With PBE+U, we obtain for GdPtSn$_{3}$ in Pm-3m a highest spin moment of any atom of 6.960 Bohr magnetons.
Calculations on thiospinel CoNi$_{2}$S$_{4}$ (+1% equibiaxial strain in (100)) with DFT-PBE yield a crystallographic density D$_{x}$ of 4.825 g/cm^3, a mean distance to the closest neighbouring atom of 2.189 angstrom, a shortest Co–X distance (X in the first shell) of 2.144 angstrom, a longest Co–neighbour distance in the first coordination sphere of 2.150 angstrom and a strain perpendicular to the (100) plane of -0.947 %.
With DFT-PBE, we obtain for Sn5Ge4Si in R3m an average volume per atom of 30.2 Å³ per atom.
With PBE+D3(BJ), we obtain for 2H-PbI2 in P-3m1 (-1.2% biaxial strain in the (0001) plane) a calculated electronic band gap of 2.20 eV. Measurements on unstrained PbI2 (hexagonal, P-3m1) find a band gap of 2.32 eV (298 K).
With SevenNet-l3i5 (machine-learned potential), we obtain for MgZnGe$_{2}$O$_{6}$ in R3 a G$_{H}$ of 70.54 GPa, a Young's modulus (Voigt–Reuss–Hill average) of 184.6 GPa, a C$_{11}$ of 316.4 GPa, a C$_{12}$ of 133.6 GPa, a C$_{13}$ of 78.55 GPa and a C$_{33}$ of 254.5 GPa.
Calculations on CdZnO$_{2}$ in P3m1 (+1.2% equibiaxial strain in (0001)) with DFT-PBEsol (remark: without LO-TO splitting) yield a highest Γ-point phonon frequency of 525 1/cm.
With DFT-PBEsol, we obtain for LaIn$_{3}$Si$_{2}$ in P6/mmm an average DOS within approximately ±0.2 eV of the Fermi level of 0.572 states/eV per atom.
Calculations on rock-salt lead monoselenide (-1% equibiaxial strain in (111)) with DFT-PBE yield an E$_{strain}$ of 1.347 meV per atom and a mean in-plane stress (negative in compression) of -0.714 GPa.
Calculations on Ru$_{3}$NiSi$_{4}$ in Pm (-1.2% equibiaxial strain in (100)) with DFT-PBEsol yield a calculated electronic band gap of 0.00 eV.
With DFT-PBE, we obtain for SnGe7 in Pmm2 a heat of formation of 0.05 eV per atom.
Calculations on Li$_{2}$FeV$_{3}$O$_{8}$ in Cmc2$_{1}$ with DFT-r2SCAN yield a total magnetic moment per atom of 0.07 μ_B/atom.
With WC, we obtain for lithium zinc phosphide in F-43m (ε_[110] = +2.25%, uniaxial) an average electron effective mass of 0.33 m_e.
Calculations on Ba$_{2}$NbTiO$_{6}$ in P4/mmm (-2% equibiaxial strain in (110)) with SCAN yield an average DOS within approximately ±0.2 eV of the Fermi level of 0.198 states/eV per atom.
Calculations on CsSi3VO9 in P-6c2 with PBE+U yield a total magnetic moment per atom of 0.00 μ_B/atom.
With r2SCAN+rVV10, we obtain for SnSi$_{3}$ in R3m (remark: doubtful: it includes the strain energy of another functional's geometry) a heat of formation of 0.14 eV per atom.
Calculations on CdZnTe2 in P-4m2 with DFT-PBE yield an average electron effective mass of 0.06 m_e.
Calculations on Mg2SnGeO6 in R3 with SevenNet-l3i5 (machine-learned potential) (remark: without LO-TO splitting) yield a highest Γ-point phonon frequency of 637 1/cm.
Calculations on AlGaAs$_{2}$ in F-43m with GFN1-xTB (tight binding) yield an average volume per atom of 22.8 Å³ per atom.
Calculations on barium silicide in P-3m1 (lattice fixed to that of CaSi$_{2}$) with MACE-MPA-0 (machine-learned potential) yield a lowest optical-branch frequency at the BZ center (negative for an imaginary mode) of 185.4 1/cm.
With DFT-PBE, we obtain for fcc palladium a cell parameter a of 3.943 angstrom, a crystallographic density D$_{x}$ of 11.53 g/cm^3 and a mean distance to the closest neighbouring atom of 2.788 angstrom. Measurements on it find a = 3.891 Å and a density of 12.02 g/cm³ (wrought metal).
With SevenNet-0 (machine-learned potential), we obtain for NiCuIn in P3m1 (pressure: 5 GPa) an average volume per atom of 14.0 Å³ per atom.
With DFT-PBE, we obtain for Ba$_{3}$P$_{2}$O$_{8}$ in R-3m (remark: doubtful: it includes the strain energy of another functional's geometry) a heat of formation of -2.84 eV per atom. As measured, it has a formation enthalpy of -998 kcal/mol (298 K).
Calculations on InBNAs in R3m (lattice fixed to that of InBNP) with DFT-HSE06 yield a calculated electronic band gap of 0.37 eV.
Calculations on a 2D sheet of BiSb$_{5}$Se$_{3}$Te$_{6}$ with revPBE+D3(BJ) yield an electron affinity of 4.21 eV.
With DFT-r2SCAN, we obtain for AuBS$_{2}$ in P3m1 a calculated minimum direct band gap of 1.013 eV.
With DFT-PBE, we obtain for MnZn in Pm-3m (-1% equibiaxial strain in (110)) a total magnetic moment per atom of 1.38 μ_B/atom.
With MACE-MPA-0 (machine-learned potential), we obtain for Cd2SSe in P3m1 a lowest optical-branch frequency at the BZ center (negative for an imaginary mode) of 37.26 1/cm.
With PBE0@PBE, we obtain for HfGeO4 in I41/a (at 5 GPa) a calculated minimum direct band gap of 7.296 eV.
Calculations on Pd2GeSi in P21 (+1.2% biaxial strain in the (001) plane) with DFT-PBEsol yield a longest Pd–neighbour distance in the first coordination sphere of 3.075 angstrom and a strain perpendicular to the (001) plane of -2.131 %.
Calculations on LiSbSeTe in P3m1 with DFT-PBE yield a crystallographic density D$_{x}$ of 5.306 g/cm^3, a mean distance to the closest neighbouring atom of 2.905 angstrom, a cell parameter a of 4.178 angstrom, a cell parameter along the c axis of 6.941 angstrom and a mean distance between the lithium site and the 8 closest atoms of 3.073 angstrom.
With DFT-PBEsol, we obtain for WGe2SiO8 in Cmm2 a heat of formation of -1.93 eV per atom.
With DFT-PBEsol, we obtain for TaRuIrCo in Pmmm an average volume per atom of 13.6 Å³ per atom.